[r2SCAN] BaCu2O2 (I41/amd), +3% uniaxial strain along [001]: theoretical VBM–CBM gap = 1.92 eV
[HSE06] orthorhombic GeLaZr2 (Cmcm, no. 63): theoretical VBM–CBM gap = 0.00 eV
[GW (G₀W₀@r2SCAN)] rhombohedral SeTe2 (R3m, no. 160), -2.4% (0001) biaxial strain: theoretical VBM–CBM gap = 0.78 eV
[PBEsol] orthorhombic B2CoFe (Imma, no. 74): theoretical VBM–CBM gap = 0.00 eV
[HSE06] orthorhombic Ag2CuInS4 (Fmm2, no. 42): theoretical VBM–CBM gap = 0.00 eV
[WC] tetragonal Ag4EuMg2 (I4/mmm, no. 139): theoretical VBM–CBM gap = 0.00 eV
[rVV10] monoclinic C2H9N4O4P (Cc, no. 9), under 1 GPa pressure: theoretical VBM–CBM gap = 4.74 eV
[HSE06] hexagonal Fe3Sn (P63/mmc, no. 194), uniaxial [1-100] strain of +0.5%: theoretical VBM–CBM gap = 0.00 eV
[r2SCAN] orthorhombic GaInMo2O8 (Imm2, no. 44), under +4.5% shear between [001] and [010]: theoretical VBM–CBM gap = 0.00 eV
[r2SCAN] Ni5Ge (Cmme), spins alternating (110) planes: theoretical VBM–CBM gap = 0.00 eV
[BEEF-vdW] Mo3Fe2 (P4/mmm): theoretical VBM–CBM gap = 0.00 eV
[TM] tetragonal cadmium orthosilicate (I4/mmm, no. 139), with the lattice vectors of Ca2SiO4: theoretical VBM–CBM gap = 0.86 eV
[r2SCAN] A15 CoV3, -3% uniaxial deformation along [001], cell otherwise fixed: theoretical VBM–CBM gap = 0.00 eV
[r2SCAN] monoclinic CdMg2Te4Zn (Cm, no. 8), uniaxial [001] strain of -1%: theoretical VBM–CBM gap = 1.94 eV
[r2SCAN] tetragonal AsMn2PPt10 (I4/mmm, no. 139), AFM stacking of FM (101) layers: theoretical VBM–CBM gap = 0.00 eV
[PBEsol] Nb4Ga3Al (Pmm2): theoretical VBM–CBM gap = 0.00 eV
[HSE03] rhombohedral Cu4Ga3Zn (R-3m, no. 166), with the lattice vectors of Co4ZnGa3: theoretical VBM–CBM gap = 0.00 eV
[HSE06] Mg4La2AuAg (Amm2): theoretical VBM–CBM gap = 0.00 eV
[r2SCAN+D3(BJ)] monoclinic GaInSTe (Pm, no. 6), Pm-type order, 100% pairs of dissimilar atoms: theoretical VBM–CBM gap = 0.71 eV
[WC] trigonal ordered CdS0.5Se0.5 (P3m1, no. 156): theoretical VBM–CBM gap = 0.63 eV
[HSE06] triclinic CdGa2N2O4Zn3 (P1, no. 1): theoretical VBM–CBM gap = 2.19 eV
[HSE06] AlYAu2 (Fm-3m): theoretical VBM–CBM gap = 0.00 eV
[HLE16] Pb2Ti3O8 (C2/m): theoretical VBM–CBM gap = 1.75 eV
[r2SCAN] anatase titanium dioxide: theoretical VBM–CBM gap = 2.53 eV; vs observed: band gap = 3.2 eV (anatase, bulk)
[HSE12s] TiSe2 (R-3m): theoretical VBM–CBM gap = 0.00 eV; vs observed: TiSe2 (P-3m1): band gap = 0.07 eV
[MGGAC] orthorhombic FeTa5 (Cmmm, no. 65), FM spin arrangement: theoretical VBM–CBM gap = 0.00 eV
[PBEsol+DMFT] Cr7Te8 (C2/m): theoretical VBM–CBM gap = 0.00 eV
[rVV10] triclinic C7H6N4Te3 (P-1, no. 2): theoretical VBM–CBM gap = 0.77 eV
[ωB97X] triclinic AsMgPSi (P1, no. 1), P1-type order, 58% pairs of dissimilar atoms: theoretical VBM–CBM gap = 6.28 eV
[r2SCAN+D3(BJ)] triclinic C18H10Cl2O2S2 (P-1, no. 2), under 8 GPa pressure: theoretical VBM–CBM gap = 1.13 eV; vs observed: C18H10Cl2O2S2 (P-1) at ambient pressure: optical gap = 2.08 eV (295 K, optical spectroscopy)
[N12-SX] tetragonal HgO6Ta2 (P42/mnm, no. 136): theoretical VBM–CBM gap = 3.80 eV
[HSE06+D3(BJ)] Hf2Ti2SnS10 (C2/m), at 6 GPa: theoretical VBM–CBM gap = 0.63 eV